{"formula": "rock-salt calcium oxide", "xc": "a hybrid's calculation of manganese's light (HSE06 ΔSCF on r²SCAN+U's structure, scaled to measurement)", "energy of Mn²⁺'s emission [eV]": 2.113}
{"formula": "CaZn2F6", "sg": "P-31m, trigonal", "xc": "a hybrid's calculation of manganese's light (HSE06 ΔSCF on r²SCAN+U's structure, scaled to measurement)", "energy of Mn²⁺'s emission [eV]": 2.065}
{"formula": "zinc sulfate", "sg": "F-43m, cubic", "xc": "a hybrid's calculation of manganese's light (HSE06 ΔSCF on r²SCAN+U's structure, scaled to measurement)", "energy of Mn²⁺'s emission [eV]": 2.581}
{"formula": "Mg3CdS4", "sg": "P-43m", "xc": "a hybrid's calculation of manganese's light (HSE06 ΔSCF on r²SCAN+U's structure, scaled to measurement)", "energy of Mn²⁺'s emission [eV]": 2.201}
{"formula": "Ca2AlF7", "sg": "Pnma, orthorhombic", "xc": "a hybrid's calculation of manganese's light (HSE06 ΔSCF on r²SCAN+U's structure, scaled to measurement)", "energy of Mn²⁺'s emission [eV]": 2.341}
{"formula": "ilmenite-type calcium stannate", "xc": "a hybrid's calculation of manganese's light (HSE06 ΔSCF on r²SCAN+U's structure, scaled to measurement)", "energy of Mn²⁺'s emission [eV]": 2.265}
{"formula": "SrMg2Cl6", "sg": "P-31m, trigonal", "xc": "a hybrid's calculation of manganese's light (HSE06 ΔSCF on r²SCAN+U's structure, scaled to measurement)", "energy of Mn²⁺'s emission [eV]": 2.003}
{"formula": "Li2ZnSiS4", "sg": "Pna21, orthorhombic", "xc": "a hybrid's calculation of manganese's light (HSE06 ΔSCF on r²SCAN+U's structure, scaled to measurement)", "energy of Mn²⁺'s emission [eV]": 2.121}